With r2SCAN+rVV10, we obtain for Sn₂Pd₃Sb in No. 63 a ratio of the second-greatest to the greatest of the three principal plasma energies of 0.99, a share of sunlight that a flat surface absorbs of 30 %, a transmittance of daylight through a film 200 nm thick of 0.00 %, a plasmonic quality −ε1/ε2 at 555 nm of 0.68, a reflectance at 555 nm of 66 % and a contrast of the reflectance between polarisations at 555 nm of 28 points.

With r2SCAN with the gap of HSE06, with independent particles, we obtain for Pb₂TiO₉As₂ in No. 14 a highest principal long-wave refractive index of 2.08 and an energy of the single oscillator that stands for its dispersion of 8.2 eV.

With r2SCAN+rVV10, we obtain for AgTaS2 in P63/mmc a formation energy of -0.90 eV/atom.

In the lab, SrTeO4 (Pbcn) shows a volume of 15.40 Å³/atom (295 K, diffraction). With r2SCAN+rVV10, we obtain for SrTeO4 in P21/c a volume of 15.0 Å³/atom.

With hybrid DFT (HSE06), we obtain for CrO(PO4) in Pnma a calculated least direct gap of 3.19 eV.

With r2SCAN+rVV10, we obtain for In₂MgSr in No. 62 a calculated band gap of 0.00 eV.

With Meep, on r2SCAN, we obtain for Ru₃TaSc₃ in No. 160 a wire-grid extinction ratio at 365 nm of 39.2 dB and a wire-grid transmittance at 365 nm of 65 %.

Calculations on Ga₂CuAsS₂ in No. 119 with derived from AMSET without the carriers' screening of phonons (r2SCAN's bands fitted to HSE06's, with spin-orbit coupling), and from the phonons' Boltzmann equation (r2SCAN) yield a peak figure of merit with electrons at 600 K for the lattice scaled from 300 K of 0.099.

Calculations on CuPd₂Zr in No. 59 (spin-orbit: if heavy) with linear response in r2SCAN yield an electron-phonon coupling λ in r2SCAN, with any correction for spin-orbit coupling of 0.22.

Calculations on Zn₄HgSe₅ in No. 160 with phonons at Γ and the response to a field (r2SCAN+rVV10) yield a static permittivity, as AMSET was given it of 11.7 and a polar phonon's effective energy of 18 meV.

With r2SCAN+rVV10, we obtain for Hf2GaN in P63/mmc a shear modulus of 115 GPa and a Young's modulus of 282 GPa.

Calculations on MoCu₂O₅ in No. 12 (gap: HSE06, wavelength: 532, pitch: 239, height: 266) with an index that was given by hand (remark: with an index that was given by hand) yield an efficiency of a flat lens's zone at 532 nm of 37.7 %, a film's refractive index n at 532 nm of 2.20 and a film's extinction coefficient k at 532 nm of 0.00.

With r2SCAN+rVV10, we obtain for the (001) surface of YBiTe in P4/nmm a work function of 5.39 eV.

Calculations on the (110) surface of MnBrF in Pmmn with DFT (r2SCAN) (remark: perhaps lowered by a distortion) yield a surface energy of 0.13 J/m2.

With r2SCAN+rVV10, we obtain for Al₃YCl₁₂ in No. 151 a density of 2.09 g/cm³, an energy above competing phases of 39 meV/atom and a cohesive energy of 3.99 eV/atom.

Calculations on Be₂MgSe₃ in No. 9 with r2SCAN+rVV10 yield a lattice thermal conductivity in its best direction at 300 K by the Boltzmann equation in r2SCAN of 20.19 W/(m K).

Calculations on CaAl2O4 in Cmcm with DD-r2SCANH yield a calculated band gap of 8.05 eV.

Calculations on LaAsP in No. 14 with r2SCAN+rVV10 yield a formation energy of -1.25 eV/atom.

Calculations on a cubic Laves phase Mo₂Hf(3 3 1) slab with DFT (r2SCAN) yield a work function of 3.77 eV.

With Meep, on r2SCAN+rVV10, we obtain for BiIn₂As in No. 122 a wire-grid extinction ratio at 193 nm of 11.2 dB and a wire-grid transmittance at 193 nm of 28 %.

In the lab, TaB2 (P6/mmm) shows a work function of 4.06 eV (extrapolated to 0 K from linear high-temperature dependence). With DFT (PBEsol), we obtain for the (11-22) surface of AlB2-type TaB2 in P6/mmm a work function of 4.41 eV.

Calculations on MnCaO₂ in No. 166 with DFT (r2SCAN) yield a lowest optical vibration of 126 cm⁻¹.

Calculations on Pd₄Mn in No. 87 with r2SCAN+DMFT at 600 K with a fixed double counting (remark: with mostly assumed scattering) yield a paramagnet's power factor at 600 K by DMFT of 59.5 μW/(cm K²) and a paramagnet's electronic thermal conductivity at 600 K by DMFT of 36.3 W/(m K).

Calculations on TmCrB4 in Pbam with hybrid DFT (HSE06) (remark: 4f levels left out) yield a calculated band gap of 0.00 eV.